DFT results

We ran GGA-PBEsol on Au₂MgSiTe₄ (space group I-4) (remark: without LO-TO splitting) and found that its top zone-centre optical mode is 326 cm⁻¹.
When Cr2MoVN4 (space group P3m1) (+2.4% biaxial strain in the (0001) plane) is calculated with MACE-MPA-0 (machine-learned potential) (remark: without LO-TO splitting), the top zone-centre optical mode is 537 cm⁻¹.
We ran GGA-PBEsol on InAlO₃ (space group P6₃/mmc) (at 3 GPa) (remark: without LO-TO splitting) and found that its top zone-centre optical mode is 776 cm⁻¹.
When zincblende gallium nitride (space group F-43m) (+0.75% uniaxial strain along [111]) is calculated with r²SCAN (remark: without LO-TO splitting), the top zone-centre optical mode is 547 cm⁻¹. As measured, unstrained GaN (F-43m) has a highest zone-centre phonon of 552 cm⁻¹.
We ran EAM (force field) on CuPt4 (space group I4/m) (remark: without LO-TO splitting) and found that its top zone-centre optical mode is 187 cm⁻¹.
When InGa₃P₂Sb₂ (space group P3m1) is calculated with GGA-PBEsol (remark: without LO-TO splitting), the top zone-centre optical mode is 343 cm⁻¹.
We ran r²SCAN on ReO3-type calcium hexafluorozirconate (remark: without LO-TO splitting) and found that its top zone-centre optical mode is 629 cm⁻¹. As measured, CaZrF6 (Fm-3m) has a highest zone-centre phonon of 637 cm⁻¹ (powder, 295 K, micro-Raman).
When LaIr3Pt2 (space group P6/mmm) is calculated with r²SCAN (remark: without LO-TO splitting), the top zone-centre optical mode is 210 cm⁻¹.
When SrCdO2 (space group R-3m) is calculated with r²SCAN (remark: without LO-TO splitting), the top zone-centre optical mode is 443 cm⁻¹.
When SrMgSe₂ (space group R-3m) is calculated with DFT-LDA (remark: without LO-TO splitting), the top zone-centre optical mode is 260 cm⁻¹.
When Ti3RuCN3 (space group P4mm) is calculated with PET-MAD-S 1.6 (machine-learned potential) (remark: without LO-TO splitting), the top zone-centre optical mode is 681 cm⁻¹.
We ran r²SCAN on GaAlNP (space group P3m1) (at 4.5 GPa) (remark: without LO-TO splitting) and found that its top zone-centre optical mode is 702 cm⁻¹.